Calculated properties

crystal, case, measured, theory, result
stannite Cu2Se4SnZn, at the r2SCAN geometry, "Cu2Se4SnZn (tetragonal (kesterite or stannite), I-4): band gap 0.93 eV (300 K, spectroscopic ellipsometry)", HSE06 with spin-orbit coupling, calculated band gap 0.53 eV
MoSi2-type Al2Os, -, -, optB88-vdW, ΔH_f -0.57 eV per atom